Calculated properties

PBEsol run on monoclinic CaCdF4 (No. 12), (100) slab, film 18.7 angstroms in thickness finished: theoretical minimum direct energy gap = 4.297 eV
PBE run on rhombohedral Cs2O (No. 166) finished: theoretical minimum direct energy gap = 1.036 eV; vs observed: smallest direct gap 2.2 eV (powder, 4.2 K, optical absorption)
PBE0@PBE run on hexagonal Mg4PBr5 (No. 189), (10-10) slab, film 6.8 angstroms in thickness finished: theoretical minimum direct energy gap = 4.352 eV
HSE06@PBE run on Sn2S3Se (Imm2), (110) surface, 15.7 Å film finished: theoretical minimum direct energy gap = 1.349 eV
PBE+D3(BJ) run on orthorhombic SnO (No. 31) finished: theoretical minimum direct energy gap = 1.864 eV; vs observed: SnO (P4/nmm): smallest direct gap 2.5 eV
PBE+D3 run on hexagonal CaGa2P2 (No. 194) (remark: doubtful: the gap is so narrow that the bands may be crossed or inverted) finished: theoretical minimum direct energy gap = 0.637 eV
HSE06 run on GeSb2SeTe3 (R3m) finished: theoretical minimum direct energy gap = 0.570 eV
HSE06@PBE run on rhombohedral GeSi3 (No. 160), (11-20) slab, hydrogen-terminated film, 9.7 Å thick finished: theoretical minimum direct energy gap = 1.648 eV